How well do first-principles methods describe C5H4N2O4Zn (P21/c)?

Volume. Experiment gives 10.23 Å³/atom (298 K, diffraction). Calculations give 9.82 Å³/atom with r2SCAN+rVV10.